With r2SCAN, we obtain for BaPtSi3 (barium platinum silicide) (space group No. 107) a cell length a of 4.428 Å and a c-axis lattice parameter of 10.05 Å. As measured, it has a = 4.401, c = 10.013 Å (BaNiSn3 type).
With PBEsol, we obtain for C14 Laves phase TaFe2 (remark: doubtful) a cell length a of 4.697 Å and a c-axis lattice parameter of 7.735 Å. When it is measured, a = 4.825, c = 7.875 Å (polycrystal, Guinier powder XRD).
With PBE+D3(BJ), we obtain for TiSn2Se6 (titanium tin selenide) (space group No. 164) a cell length a of 3.744 Å and a c-axis lattice parameter of 17.96 Å.
With PBEsol, we obtain for an Ag dopant on a Pt site (Ag_Pt) in intermetallic Mo6PtAl (space group No. 200) (1/4 substitution) a cell length a of 4.946 Å, a ⟨dNN⟩ (dopant site, 12-fold coordination) of 2.788 Å and a relative change in volume per atom of 0.263 %.
Calculations on a P dopant on a Ge site (P_Ge) in ordered Sn0.5Ge0.5 (space group No. 216) (25% P-doped) with PBEsol yield a cell length a of 6.108 Å, a ⟨dNN⟩ (dopant site, 4-fold coordination) of 2.634 Å and a relative change in volume per atom of -0.066 %.
Calculations on B31 nickel monosilicide with PBEsol yield a cell length a of 5.119 Å, a unit-cell edge length b of 3.350 Å and a c-axis lattice parameter of 5.508 Å. Experiment gives it a = 5.175, b = 3.332, c = 5.609 Å (diffraction, on the paper's own axes).
With PBEsol, we obtain for a sheet of ScSbSe2S a cell length a of 3.878 Å, a mean distance to the closest neighbouring atom of 2.659 Å, a vertical height h between the lowest and highest atoms of 6.363 Å and a mean nearest-neighbour (NN) distance of sulfur for a coordination number of 3 of 2.490 Å.
Calculations on In substituting for Ca in CaMnF4 (space group I4/mcm) (1 in 4) with PBE yield a cell length a of 5.502 Å, a c-axis lattice parameter of 10.91 Å, a ⟨dNN⟩ (dopant site, 8-fold coordination) of 2.459 Å and a relative change in volume per atom of 2.512 %.